Crystal, Symmetry, experiment, Theory, Result
Ni2ZnSi2, #164, -, r²SCAN, maximum zone-center phonon frequency without the nonanalytic correction 430 1/cm
Zn4Ga2O7, P63/mmc, -, r²SCAN, maximum zone-center phonon frequency without the nonanalytic correction 670 1/cm; area of the most intense Raman band as a percentage of the total spectral area 34 %
Hf6C5N, C2/m, -, r²SCAN, maximum zone-center phonon frequency without the nonanalytic correction 704 1/cm; frequency of the lowest-lying optical mode 123 1/cm; root-mean-square vibrational frequency 416 1/cm
Ba2Au17, #166, -, r²SCAN, maximum zone-center phonon frequency without the nonanalytic correction 166 1/cm; frequency of the lowest-lying optical mode 27 1/cm; ν(Ba) for oscillation in unison with its own images 88.1 1/cm
Tl2Cu3(SeO3)6, #2, -, r2SCAN+U, maximum zone-center phonon frequency without the nonanalytic correction 822 1/cm; strength of the most intense infrared absorption line normalised to the summed strength of all lines 16 %; integrated molar absorption coefficient of the strongest IR line 2540 km/mol per formula unit; ΣI_IR/V (all modes) 37.14 km/mol per Å³
Pb(OH)Br, #12, -, r2SCAN+rVV10, maximum zone-center phonon frequency without the nonanalytic correction 3712 1/cm; frequency of the most intense Raman mode in the 120–400 cm⁻¹ range 327 1/cm; scattering efficiency S of the strongest band at Raman shifts from 120 to 400 cm⁻¹ 104.8 10⁻⁹ per cm and steradian; fraction of the full spectrum's integrated Raman intensity due to the strongest line from 120 to 400 cm⁻¹ 4 %; Raman efficiency summed over all non-longitudinal modes between 120 and 400 cm⁻¹ 190.7 10⁻⁹ per cm and steradian
Rh3CuAl2, #164, -, r²SCAN, maximum zone-center phonon frequency without the nonanalytic correction 323 1/cm; frequency of the lowest-lying optical mode 163 1/cm; root-mean-square vibrational frequency 226.8 1/cm
RuC4O4, #72, -, r2SCAN+rVV10, maximum zone-center phonon frequency without the nonanalytic correction 2177 1/cm; frequency of the most intense Raman mode in the 120–400 cm⁻¹ range 162 1/cm; scattering efficiency S of the strongest band at Raman shifts from 120 to 400 cm⁻¹ 127.9 10⁻⁹ per cm and steradian; fraction of the full spectrum's integrated Raman intensity due to the strongest line from 120 to 400 cm⁻¹ 10 %; Raman efficiency summed over all non-longitudinal modes between 120 and 400 cm⁻¹ 175.9 10⁻⁹ per cm and steradian
Al3BN4, #8, -, r²SCAN, maximum zone-center phonon frequency without the nonanalytic correction 849 1/cm
LaBe13, #226, -, r²SCAN, maximum zone-center phonon frequency without the nonanalytic correction 674 1/cm; frequency of the lowest-lying optical mode 134 1/cm; root-mean-square vibrational frequency 478 1/cm
ScCrC2, #59, -, r²SCAN, maximum zone-center phonon frequency without the nonanalytic correction 1001 1/cm; frequency of the lowest-lying optical mode 158 1/cm; root-mean-square vibrational frequency 472 1/cm
NdCu3Fe4O12, #204, -, r2SCAN+U, maximum zone-center phonon frequency without the nonanalytic correction 594 1/cm; strength of the most intense infrared absorption line normalised to the summed strength of all lines 60 %; integrated molar absorption coefficient of the strongest IR line 11749 km/mol per formula unit; ΣI_IR/V (all modes) 96.75 km/mol per Å³; position of the strongest IR band 481 1/cm
SrPd3As2, #12, -, r²SCAN, maximum zone-center phonon frequency without the nonanalytic correction 245 1/cm; frequency of the lowest-lying optical mode 60 1/cm; ν(Sr) for oscillation in unison with its own images 120.1 1/cm
BaRhBi2, #63, -, r²SCAN, maximum zone-center phonon frequency without the nonanalytic correction 174 1/cm; frequency of the lowest-lying optical mode 31 1/cm; root-mean-square vibrational frequency 98.2 1/cm
Li2SrNb2O7, Cmcm, -, r²SCAN, maximum zone-center phonon frequency without the nonanalytic correction 886 1/cm
Ca2Pt3Si5, #72, -, r²SCAN, maximum zone-center phonon frequency without the nonanalytic correction 410 1/cm; frequency of the lowest-lying optical mode 65 1/cm; ν(Ca) for oscillation in unison with its own images 190.5 1/cm
Bi4O5I2, #14, -, r2SCAN+rVV10, maximum zone-center phonon frequency without the nonanalytic correction 771 1/cm
CaPt3, #221, -, r²SCAN, maximum zone-center phonon frequency without the nonanalytic correction 263 1/cm; frequency of the lowest-lying optical mode 118 1/cm; ν(Ca) for oscillation in unison with its own images 247.8 1/cm
SrCu4As2, #166, -, r²SCAN, maximum zone-center phonon frequency without the nonanalytic correction 202 1/cm; frequency of the lowest-lying optical mode 59 1/cm; ν(Sr) for oscillation in unison with its own images 112.5 1/cm
wülfingite (Zn(OH)2), -, -, r2SCAN+D4, maximum zone-center phonon frequency without the nonanalytic correction 3353 1/cm; Raman shift of the most intense peak 3204 1/cm; area of the most intense Raman band as a percentage of the total spectral area 48 %
LaRuGe2, #11, -, r²SCAN, maximum zone-center phonon frequency without the nonanalytic correction 283 1/cm; frequency of the lowest-lying optical mode 69 1/cm; ν(La) for oscillation in unison with its own images 105.1 1/cm
NaGaGe2O6, #15, -, r²SCAN, maximum zone-center phonon frequency without the nonanalytic correction 929 1/cm; strongest IR line intensity at 770–1250 cm⁻¹ normalized to the sum over the entire spectrum 14 %; band strength A of the most intense infrared absorption within 770–1250 cm⁻¹ 863 km/mol per formula unit; integrated infrared intensity per unit volume over the 770–1250 cm⁻¹ region 16.85 km/mol per Å³
Ti2Ni3P3, #62, -, r²SCAN, maximum zone-center phonon frequency without the nonanalytic correction 471 1/cm; frequency of the lowest-lying optical mode 91 1/cm; root-mean-square vibrational frequency 274.2 1/cm
Li2SrAl2Ge2, #166, -, r²SCAN, maximum zone-center phonon frequency without the nonanalytic correction 410 1/cm; frequency of the lowest-lying optical mode 108 1/cm; ν(Sr) for oscillation in unison with its own images 101.6 1/cm
Sn(OH)Cl, P-1, -, r2SCAN+rVV10, maximum zone-center phonon frequency without the nonanalytic correction 3583 1/cm; frequency of the most intense Raman mode in the 120–400 cm⁻¹ range 161 1/cm; scattering efficiency S of the strongest band at Raman shifts from 120 to 400 cm⁻¹ 993.7 10⁻⁹ per cm and steradian; fraction of the full spectrum's integrated Raman intensity due to the strongest line from 120 to 400 cm⁻¹ 45 %; Raman efficiency summed over all non-longitudinal modes between 120 and 400 cm⁻¹ 1303.5 10⁻⁹ per cm and steradian
defect chalcopyrite ZnAl2Se4, -, -, r2SCAN+rVV10, maximum zone-center phonon frequency without the nonanalytic correction 382 1/cm; frequency of the most intense Raman mode in the 120–400 cm⁻¹ range 143 1/cm; scattering efficiency S of the strongest band at Raman shifts from 120 to 400 cm⁻¹ 1288.0 10⁻⁹ per cm and steradian; fraction of the full spectrum's integrated Raman intensity due to the strongest line from 120 to 400 cm⁻¹ 68 %; Raman efficiency summed over all non-longitudinal modes between 120 and 400 cm⁻¹ 1591.9 10⁻⁹ per cm and steradian
Ba3Ge2B6O16, #2, -, r²SCAN, maximum zone-center phonon frequency without the nonanalytic correction 1379 1/cm; scattering efficiency S of the strongest band at Raman shifts from 120 to 400 cm⁻¹ 16.6 10⁻⁹ per cm and steradian; fraction of the full spectrum's integrated Raman intensity due to the strongest line from 120 to 400 cm⁻¹ 8 %; Raman efficiency summed over all non-longitudinal modes between 120 and 400 cm⁻¹ 89.5 10⁻⁹ per cm and steradian
Li2SrCu2P2, #166, -, r²SCAN, maximum zone-center phonon frequency without the nonanalytic correction 392 1/cm; frequency of the lowest-lying optical mode 91 1/cm; ν(Sr) for oscillation in unison with its own images 114.1 1/cm
Ni2V2O7, #14, -, r2SCAN+U, maximum zone-center phonon frequency without the nonanalytic correction 972 1/cm
zircon-type HfSiO4, -, highest zone-centre phonon = 1018 cm⁻¹ (Raman spectroscopy), r²SCAN, maximum zone-center phonon frequency without the nonanalytic correction 1026 1/cm; frequency of the most intense Raman mode in the 120–400 cm⁻¹ range 344 1/cm; scattering efficiency S of the strongest band at Raman shifts from 120 to 400 cm⁻¹ 56.5 10⁻⁹ per cm and steradian; fraction of the full spectrum's integrated Raman intensity due to the strongest line from 120 to 400 cm⁻¹ 27 %; Raman efficiency summed over all non-longitudinal modes between 120 and 400 cm⁻¹ 84.0 10⁻⁹ per cm and steradian
Y3Co2Ge7, #65, -, r²SCAN, maximum zone-center phonon frequency without the nonanalytic correction 306 1/cm; frequency of the lowest-lying optical mode 42 1/cm; ν(Y) for oscillation in unison with its own images 137.9 1/cm
Li2MnCrO4, #12, -, r²SCAN, maximum zone-center phonon frequency without the nonanalytic correction 590 1/cm; strength of the most intense infrared absorption line normalised to the summed strength of all lines 35 %; integrated molar absorption coefficient of the strongest IR line 1962 km/mol per formula unit; ΣI_IR/V (all modes) 78.17 km/mol per Å³; position of the strongest IR band 466 1/cm